DFT results

Within r2SCAN, a neutral tellurium-on-nickel antisite (TeNi) in triclinic NiTeO₄ [P-1] (cell size N_atoms = 36) (remark: doubtful: the cell's symmetry or starting geometry may have kept it from a lower structure) is found to have a theoretical width of the largest electronic gap close to E_F of 0.708 eV and a theoretical electronic gap between occupied and empty levels of 0.000 eV.
Within DD-PBE0, a neutral vacant selenium site (VSe) (site 3 of 3) in rhombohedral Mo₂Se₃Te [R3m] (cell size N_atoms = 24) is found to have a theoretical width of the largest electronic gap close to E_F of 0.314 eV and a theoretical electronic gap between occupied and empty levels of 0.314 eV. Measurements on Mo2Se3Te (alloy, P63/mmc) find an optical gap of 1.42 eV (1 layer, photoluminescence peak).
A substitutional titanium impurity at the hafnium site (TiHf) in monoclinic hafnium trisulphide (HfS₃) [P2₁/m] (sublattice concentration 1/8) was studied in r2SCAN+D3(BJ), where its theoretical width of the largest electronic gap close to E_F equals 1.248 eV and its theoretical electronic gap between occupied and empty levels equals 1.248 eV. When undoped HfS3 (ZrSe3 type, P21/m) is measured, the optical gap is 2.8 eV (optical absorption).
Within r2SCAN, a substitutional hafnium impurity at the iron site (HfFe) (site 2 of 2) in orthorhombic iron disilicide (sublattice concentration 1/16) is found to have a theoretical width of the largest electronic gap close to E_F of 0.539 eV and a theoretical electronic gap between occupied and empty levels of 0.539 eV. In experiments on undoped FeSi2 (β, Cmce), the band gap is 0.87 eV (pseudo-direct, approximate).
A substitutional gallium impurity at the magnesium site (GaMg) in orthorhombic Mg₂InSbN₄ [Pmn2₁] (sublattice concentration 1/16) was studied in LDA, where its theoretical width of the largest electronic gap close to E_F equals 1.115 eV and its theoretical electronic gap between occupied and empty levels equals 0.000 eV.
Se substituting for S in AgCuS [Cmcm] (1 in 8) was studied in HSE06, where its theoretical width of the largest electronic gap close to E_F equals 1.066 eV and its theoretical electronic gap between occupied and empty levels equals 1.066 eV. In experiments on undoped AgCuS (room-temperature orthorhombic (beta), Cmc21), the band gap is 0.9 eV (optical diffuse reflectance).
A substitutional nickel impurity at the tin site (NiSn) in cubic tin(IV) oxide [Pa-3] (sublattice concentration 1/16) was studied in optB88-vdW+U, where its theoretical width of the largest electronic gap close to E_F equals 1.095 eV and its theoretical electronic gap between occupied and empty levels equals 1.095 eV. Experimentally, SnO2 (P42/mnm) has a band gap of 3.6 eV (n-type).
A substitutional antimony impurity at the phosphorus site (SbP) (site 1 of 4) in monoclinic Ga₃Al₂NP₄ [Cm] (sublattice concentration 1/12) was studied in DD-r2SCANH, where its theoretical width of the largest electronic gap close to E_F equals 1.572 eV and its theoretical electronic gap between occupied and empty levels equals 1.572 eV.